DFT results

| Formula | Symmetry | System | Method | Remark | Formation energy [eV per atom] | experiment |
|---|---|---|---|---|---|---|
| HfZr4C4As | I4/mmm | - | GGA-PBEsol | - | -0.78 | - |
| Al2SeSCl2 | Pm | - | LDA | doubtful: it includes the strain energy of another functional's geometry | -1.45 | - |
| TaW$_{3}$Se$_{6}$Te$_{2}$ | P-6m2, No. 187 | - | r2SCAN+D3(BJ) | - | -0.50 | - |
| TiTaCo3Ni | R3m | - | PET-OMat-S (machine-learned potential) | - | -0.28 | - |
| RuIrCu$_{3}$Al$_{5}$ | Cm, No. 8 | - | BEEF-vdW | doubtful: it includes the strain energy of another functional's geometry | -0.40 | - |
| Sr$_{2}$ZnAsSb | Cmc2$_{1}$, No. 36 | - | PET-OMAD-S (machine-learned potential) | - | -0.91 | - |
| Sc$_{2}$Ga$_{3}$ | Immm, No. 71 | - | GGA-PBEsol | - | -0.55 | - |
| BaSr$_{3}$O$_{3}$ | Ima2, No. 46 | - | r²SCAN | - | -2.34 | - |
| ordered WSe$_{1.5}$Te$_{0.5}$ | P-6m2, No. 187 | - | rev-vdW-DF2 | - | -0.40 | - |
| copper germanium selenide | Cm, No. 8 | - | HSE | - | -0.26 | Cu2GeSe3 (Cc): formation enthalpy = -170 kJ/mol (at 298 K, by electromotive force measurements) |
| MgHg$_{3}$STe$_{3}$ | R3m, No. 160 | - | LDA | - | -0.27 | - |
| WGa | I4$_{1}$/amd, No. 141 | - | BEEF-vdW | doubtful: it includes the strain energy of another functional's geometry | 0.52 | - |
| Ba$_{2}$AlAgO$_{4}$ | P4/mmm, No. 123 | - | r²SCAN | - | -2.53 | - |
| Mg$_{2}$HfZrRh$_{2}$Ga$_{2}$ | Fmm2, No. 42 | - | BEEF-vdW | - | -0.51 | - |
| NiCuAl | Imma, No. 74 | - | r²SCAN | - | -0.09 | - |
| SrPdPt$_{2}$O$_{6}$ | Cmmm, No. 65 | - | LAK | - | -1.33 | - |
| Zr$_{6}$GaN | R-3, No. 148 | - | r²SCAN | - | -0.63 | - |
| In$_{2}$Ga$_{2}$B$_{4}$AsP$_{7}$ | P1, No. 1 | P1 order with 17% unlike pairs | PET-OMat-S (machine-learned potential) | doubtful: a label or description may not fit the structure that was computed | -0.11 | - |
| TiPo | P6$_{3}$/mmc, No. 194 | - | HSE | - | -0.05 | - |
| CaLa$_{2}$HfO$_{6}$ | R-3, No. 148 | - | GGA-PBEsol | - | -3.49 | - |
| Ti$_{3}$NbC$_{2}$N$_{2}$ | R-3m, No. 166 | - | PET-MAD-S 1.6 (machine-learned potential) | - | -1.45 | - |
| Y$_{8}$S$_{3}$ | R-3m, No. 166 | - | SevenNet-0 (machine-learned potential) | - | -1.07 | - |
| VMo2NbSe8 | P2/m | - | r2SCAN+rVV10 | doubtful: it includes the strain energy of another functional's geometry | -0.56 | - |
| Na$_{3}$Ag$_{3}$Zn$_{2}$NiO$_{6}$ | P31m, No. 157 | - | vdW-DF2 | doubtful: it includes the strain energy of another functional's geometry | -1.10 | - |
| TiB$_{3}$ | R-3m, No. 166 | - | LDA | doubtful: it includes the strain energy of another functional's geometry | -0.60 | - |
| WNi$_{4}$Al | F-43m, No. 216 | - | RPA@PBEsol | doubtful: it includes the strain energy of another functional's geometry | -0.02 | - |
| C$_{8}$H$_{6}$N$_{2}$O$_{2}$S$_{4}$ | P-1, No. 2 | - | r2SCAN+D3(BJ)-ATM | - | -0.20 | - |
| cubic perovskite barium metasilicate | - | - | GAM | - | -2.06 | BaSiO3 (amorphous): formation enthalpy = -376 kcal/mol, or -3.26 eV/atom (298 K, glassy) |
| MoVS$_{2}$Se$_{2}$ | P-6m2, No. 187 | - | r2SCAN+D3(BJ) | - | -0.92 | - |
| MnCo$_{2}$Al$_{5}$ | I4/mmm, No. 139 | - | PET-OMat-S (machine-learned potential) | - | -0.38 | - |
| In$_{5}$Ga$_{2}$PSb$_{6}$ | R3m, No. 160 | - | PET-OMat-S (machine-learned potential) | - | -0.11 | - |
| RbRaF$_{6}$ | P3, No. 143 | - | GGA-PBEsol | - | -2.06 | - |